Computed values

SevenNet-l3i5 (machine-learned potential) run on tetragonal ordered PbS0.5Se0.5 (space group No. 129) finished: average volume per atom = 28.6 Å3/atom
DFT (PBEsol) run on Ba2SnPbO6 (space group P4/mmm), at 12 GPa finished: average volume per atom = 13.8 Å3/atom
DFT (PBEsol) run on rhombohedral ordered Ga0.5Al0.5P0.5Sb0.5 (space group No. 160), -0.75% biaxial strain in the (0001) plane finished: average volume per atom = 24.2 Å3/atom
r²SCAN+D3(BJ) run on monoclinic ordered GaTe0.375Se0.375S0.25 (space group No. 6) finished: average volume per atom = 25.9 Å3/atom
DFT (PBEsol) run on mullite-type Bi2Al4O9, -2% biaxial strain in the (001) plane finished: average volume per atom = 11.6 Å3/atom; vs lab value: unstrained Bi2Al4O9 (Pbam): volume 11.91 Å³/atom (diffraction)
revPBE+D3(BJ) run on Bi2TeSe (space group P3m1) finished: average volume per atom = 30.5 Å3/atom
DFT (PBEsol) run on SrAl2SnO6 (space group R32), at 12 GPa finished: average volume per atom = 9.8 Å3/atom
DFT (PBEsol) run on Mg2TiSiO6 (space group R3), -3.6% uniaxial strain along [0001] finished: average volume per atom = 9.3 Å3/atom
SevenNet-0 (machine-learned potential) run on tetragonal LaSH (space group No. 129) finished: average volume per atom = 18.4 Å3/atom
DFT (PBE) run on vacancy-ordered double perovskite rubidium hexachlorotellurate, -3.6% biaxial strain in the (001) plane finished: average volume per atom = 31.2 Å3/atom; vs lab value: unstrained Rb2TeCl6 (Fm-3m): volume 29.66 Å³/atom (diffraction)
DFT (PBEsol) run on tetragonal ordered Sn0.25Ge0.75 (space group No. 115) finished: average volume per atom = 25.7 Å3/atom
MACE-MPA-0 (machine-learned potential) run on monoclinic IrPdGeSi (space group No. 6), -1.2% biaxial strain in the (100) plane finished: average volume per atom = 15.2 Å3/atom
GFN1-xTB (tight binding) run on rhombohedral GaIn6P7 (space group No. 160), -2.4% biaxial strain in the (0001) plane finished: average volume per atom = 25.1 Å3/atom
PET-OMat-S (machine-learned potential) run on tetragonal ordered Ge0.75Si0.25 (space group No. 115), +1% uniaxial strain along [001] finished: average volume per atom = 23.0 Å3/atom
DFT (PBE) run on rhombohedral ScGa2AlO6 (space group No. 146), -0.5% uniaxial strain along [11-20] finished: average volume per atom = 10.2 Å3/atom
optB86b-vdW run on alpha-PbO (space group P4/nmm) finished: average volume per atom = 20.2 Å3/atom; vs lab value: volume 19.68 Å³/atom (77 K, diffraction)